Calculated properties

(111)-oriented L12 Zr$_{3}$Al surface, slab thickness = 5.0 Å by DFT-PBEsol => surface energy γ 1.86 J m-2
(11-20)-oriented ordered Ga$_{0.5}$Al$_{0.5}$N surface in P3m1, slab thickness = 7.9 Å by DFT-PBEsol => ⟨d$_{NN}$⟩ 1.863 Å, film thickness measured between the outermost atomic centers 6.433 Å, minimum interatomic distance 1.780 Å
YScN$_{2}$ in P3m1, neutral nitrogen self-interstitial, 36-atom supercell by DFT-PBEsol => total spin magnetic moment of the cell 1.062 Bohr magnetons, largest single-site spin moment (m$_{max}$) 0.143 Bohr magnetons
Ba4BiSb in I4mm by PET-MAD-S 1.6 (machine-learned potential) => K$_{0}$ 25 GPa
TaNbCN in R3m, neutral oxygen in an interstitial position, 28 atoms per supercell, pure elements as reference by DFT-PBEsol => formation enthalpy 0.73 eV
(110)-oriented RuIrGaAl surface in P4mm, slab thickness = 6.3 Å by MS2 (remark: doubtful: it includes the strain energy of another functional's geometry) => surface energy γ 2.32 J m-2
Zr$_{6}$C$_{5}$N in P-31m by MACE-MPA-0 (machine-learned potential) => K$_{0}$ 228 GPa
AuAgIn in R3m by DFT-PBEsol => DOS within ~0.2 eV of E$_{F}$ 0.320 states/eV per atom, avg. Fermi velocity v$_{F}$ 9.813 10⁵ m/s
Ta2O5 in Cm by DFT-PBEsol => formation energy from the elements -2.87 eV/atom; vs measured: Ta2O5 (phase not stated): formation enthalpy = -488.8 kcal/mol (298 K, combustion calorimetry)
1T'-TaTe2 in C2/m, (010) surface, 3.6 Å film by DFT-PBEsol => ⟨d$_{NN}$⟩ 2.664 Å, film thickness measured between the outermost atomic centers 2.818 Å, minimum interatomic distance 2.664 Å
ordered Sn$_{0.75}$Si$_{0.25}$C in P-43m, neutral carbon vacancy, 32 atoms per supercell, pure elements as reference by SevenNet-l3i5 (machine-learned potential) => formation enthalpy 0.02 eV
MgCl$_{2}$ in P4$_{2}$/mnm, biaxially strained by -1% in the (001) plane by DFT-PBE => length of lattice vector a 5.954 Å, lattice constant c 3.760 Å
NaBiTi$_{2}$O$_{6}$ in C2/m by hybrid DFT (HSE06) => calculated bandgap energy 4.07 eV; vs measured: Bi0.5Na0.5TiO3 (rhombohedral perovskite, R3c): band gap = 3.3 eV
(11-20)-oriented La$_{2}$SbBi surface in R-3m, slab thickness = 9.2 Å by DFT-PBEsol => vacuum work function 3.48 eV
zinc-blende GaBi, mercury at the gallium position, 1/16 substitution by DFT-PBE => DOS within ~0.4 eV of E$_{F}$ 0.181 states/eV per atom
Mg₃SSeTe in P3m1, (112̄0) surface, 4.3 Å film by DFT (r2SCAN) => conduction band minimum below the vacuum level 2.89 eV
(110)-oriented rutile-type SiO$_{2}$ surface, slab thickness = 14.8 Å by DFT-PBEsol => valence band maximum below the vacuum level 7.91 eV; vs measured: SiO2 (amorphous): ionisation energy = 9.4 eV
HfTi4N5 in Immm by PET-MAD-S 1.6 (machine-learned potential) => formation energy from the elements -1.97 eV/atom
(110)-oriented chalcopyrite AgInTe$_{2}$ surface, slab thickness = 9.3 Å by DFT (r2SCAN) (remark: doubtful: it includes the strain energy of another functional's geometry) => surface energy γ 0.29 J m-2
CuPt-ordered Ga2PAs in R3m, (11-20) surface, 8.0 Å film by DFT (LDA) => conduction band minimum below the vacuum level 4.11 eV
Al2B4PN5 in C222, neutral Li interstitial, 24-atom cell, from the pure elements by DFT (r2SCAN) (remark: doubtful: it includes the strain energy of another functional's geometry) => formation enthalpy 3.66 eV
2H-MoS$_{2}$ in P6$_{3}$/mmc, bismuth at the molybdenum position, 1/8 substitution by MACE-MPA-0 (machine-learned potential) (remark: doubtful: it includes the strain energy of another functional's geometry) => ΔE$_{sub}$ 6.07 eV
TaIrS$_{4}$ in Pmn2$_{1}$, free-standing 2D crystal, number of layers: 1 by PBE0@PBE => calculated direct band gap 1.972 eV
(0001)-oriented InCu$_{3}$O$_{2}$ surface in R-3m, slab thickness = 6.5 Å by DFT-PBEsol => calculated bandgap energy 0.87 eV
B4 ZnO, arsenic at the oxygen position, 1/18 substitution by DFT (LDA) => total spin magnetic moment of the cell 0.976 Bohr magnetons, largest single-site spin moment (m$_{max}$) 0.413 Bohr magnetons
sinoite (Si$_{2}$N$_{2}$O), (010) facet, slab thickness = 5.5 Å by DFT (LDA) (remark: doubtful: it includes the strain energy of another functional's geometry) => surface energy γ 2.31 J m-2
Se in P3$_{1}$21 by PBE+D3(BJ) => effective mass of electrons 0.10 m_0
(100)-oriented IrCoGeSi surface in P2$_{1}$, slab thickness = 14.1 Å by DFT-PBE => vacuum work function 4.57 eV
half-Heusler ScAuSn in F-43m by DFT-PBEsol => length of lattice vector a 6.420 Å, D$_{calc}$ 9.052 g/cm^3, ⟨d$_{NN}$⟩ 2.780 Å, minimum interatomic distance 2.780 Å; vs measured: a = 6.419 Å (MgAgAs type)
ordered Si$_{0.25}$Ge$_{0.75}$ in P3m1 by GFN1-xTB (tight binding) => enthalpy of mixing ΔH$_{mix}$ with respect to pure P63/mmc silicon and P63/mmc germanium -32.04 meV per atom
AlN in F-43m, (110) surface, 10.8 Å film by DFT-PBEsol => ⟨d$_{NN}$⟩ 1.856 Å, film thickness measured between the outermost atomic centers 9.274 Å, minimum interatomic distance 1.788 Å
(001)-oriented ordered Ga$_{0.2}$Al$_{0.8}$ surface in C2/m, slab thickness = 12.1 Å by MACE-MPA-0 (machine-learned potential) => surface energy γ 0.98 J m-2